DFT results

Within GGA-PBEsol, Pt3Al [Fm-3m, cubic] (remark: without LO-TO splitting) is found to have a maximum zone-center phonon frequency (no LO-TO splitting) of 211 cm-1. chalcopyrite CuAlSe2 ([110] axis strained uniaxially by +2.25%) was studied in DFT-LDA, where its lowest Γ-point phonon frequency excluding acoustic modes (imaginary reported as negative) equals 63.69 cm-1. Within rVV10, Ti3S2Se3Te [P3m1, trigonal] is found to have a C33 of 46.23 GPa, a C44 of 12.07 GPa and a Voigt-Reuss-Hill Poisson ratio ν_VRH of 0.257. Ge6S2Se3Te [P2/m, monoclinic] was studied in GGA-PBEsol, where its mean atomic volume equals 21 Å³/atom. FeScF6 [R-3] was studied in GGA-PBEsol (remark: without LO-TO splitting), where its maximum zone-center phonon frequency (no LO-TO splitting) equals 631 cm-1. MgCu2GeTe3Se [Cm] was studied in r2SCAN meta-GGA, where its formation energy from the elements equals -0.4 eV atom⁻¹. Sb2Se2Te [R-3m, rhombohedral] ([11-20] axis strained uniaxially by -1%) was studied in r2SCAN+D3(BJ), where its average strain perpendicular to the loading direction equals 0.340 %. V3MoSi2 [Cmmm, orthorhombic] was studied in GGA-PBEsol, where its calculated band gap equals 0.0 eV. Mg2NiCu [Fm-3m, cubic] was studied in r2SCAN meta-GGA, where its formation energy from the elements equals -0.1 eV atom⁻¹. ordered Hf0.5Ti0.5NiW [Imm2, orthorhombic] was studied in HSE06 hybrid DFT, where its v_t (polycrystal) equals 2.407 km s⁻¹ and its elastic Debye temperature θ_D equals 323.5 K. B2 NiMn [Pm-3m, cubic] was studied in GGA-PBEsol, where its mean atomic volume equals 12 Å³/atom. In the lab, it shows a volume of 13.23 Å³/atom (diffraction). Within PET-MAD-S 1.6 (machine-learned potential), BaSrPCl [R3m, rhombohedral] is found to have a lowest Γ-point phonon frequency excluding acoustic modes (imaginary reported as negative) of 84.81 cm-1, a lattice thermal conductivity at 300 K, averaged over x, y and z of 1.736 W/(m·K), a lattice thermal conductivity perpendicular to the c axis at 300 K of 2.146 W/(m·K), a c-axis component of the lattice thermal conductivity tensor at 300 K of 0.918 W/(m·K) and an average κ_L at 300 K (isotopically pure) of 1.745 W/(m·K). MgCd5Ir4Ag2 [I4/mmm] was studied in GGA-PBEsol, where its K_0 equals 144 GPa. ordered NbSi0.75Ge0.25Se [I-42m, tetragonal] was studied in DFT-LDA, where its mean atomic volume equals 18 Å³/atom. Pd2P [Fm-3m, cubic] was studied in GGA-PBEsol, where its mean density of states in a window of roughly ±0.2 eV centred on E_F equals 0.680 states/eV per atom, its average v_F equals 5.692 10⁵ m/s, its G_Hill equals 40.88 GPa, its aggregate Young's modulus Y (VRH) equals 114.2 GPa, its C11 equals 226.5 GPa and its C12 equals 161.3 GPa. KLi2Sb [Fm-3m] was studied in HSE06 hybrid DFT, where its K_0 equals 27 GPa. ordered Cs1.5Rb0.5Te [P-4m2, tetragonal] (biaxial ε_∥ = +0.75%, (001) plane) was studied in PET-OMat-S (machine-learned potential), where its lowest Γ-point phonon frequency excluding acoustic modes (imaginary reported as negative) equals 33.05 cm-1. BeO2 [Pa-3] was studied in AM05, where its mean atomic volume equals 7 Å³/atom. TiGe2C3 [P6_3mc, hexagonal] was studied in PET-MAD-S 1.6+D3(BJ) (machine-learned potential), where its mean atomic volume equals 12 Å³/atom. Within GFN1-xTB (tight binding), NaAg4Br5 [I4/mmm, tetragonal] is found to have a CBM effective mass of 0.56 mₑ. ordered In0.5Ga0.5S0.25Te0.75 [P3m1, trigonal] (biaxial ε_∥ = +1.5%, (0001) plane) was studied in HSE06+D3(BJ), where its calculated minimum direct energy gap equals 0.724 eV, its strain energy per atom equals 3.327 meV/atom and its mean biaxial stress (tension positive) equals 1.291 GPa. Within MACE-MPA-0 (machine-learned potential), ordered Hg0.25Mg0.5Zn0.25Se0.25Te0.75 [Amm2, orthorhombic] is found to have a mean atomic volume of 32 Å³/atom. MgInAlTe4 [I-4, tetragonal] was studied in PBEsol+D3, where its mean atomic volume equals 32 Å³/atom. AgCu2Ga [P4/mmm, tetragonal] was studied in HSE06 hybrid DFT (remark: doubtful: it relaxed to a cell whose proportions differ from the given one's by over 8%), where its mean atomic volume equals 14 Å³/atom. Within EAM (force field), Ta2CoAl3 [R-3m, rhombohedral] (remark: doubtful: it relaxed to a cell whose proportions differ from the given one's by over 8%) is found to have a lowest Γ-point phonon frequency excluding acoustic modes (imaginary reported as negative) of -48.91 cm-1. Within EAM (force field), Co3Ag2Cu3 [P3m1, trigonal] (remark: without LO-TO splitting) is found to have a maximum zone-center phonon frequency (no LO-TO splitting) of 290 cm-1. PtAg8 [I4/mmm, tetragonal] was studied in MACE-MPA-0 (machine-learned potential), where its lowest Γ-point phonon frequency excluding acoustic modes (imaginary reported as negative) equals 79.02 cm-1. ScPtPd2 [P4/mmm, tetragonal] was studied in PET-OMat-S (machine-learned potential) (remark: without LO-TO splitting), where its maximum zone-center phonon frequency (no LO-TO splitting) equals 206 cm-1. TaSi5Mo2Ru4 [I4/mmm, tetragonal] was studied in HISS, where its mean density of states in a window of roughly ±0.4 eV centred on E_F equals 0.346 states/eV per atom. Within AM05, Ba3PtO4 [I4/mmm] is found to have a calculated minimum direct energy gap of 1.772 eV. Within HSE06+BSE, SrY2F8 [C2/m, monoclinic] (-1.5% axial strain along [001] at fixed cross-section) is found to have an E_B of the lowest-lying direct exciton of 1.701 eV, an energy of the lowest optically active exciton of 7.824 eV and a refractive index at λ = 589 nm from the Bethe–Salpeter equation of 1.638. Within GGA-PBEsol, ordered CsSbSe0.5Te1.5 [P1, triclinic] is found to have a mean atomic volume of 44 Å³/atom.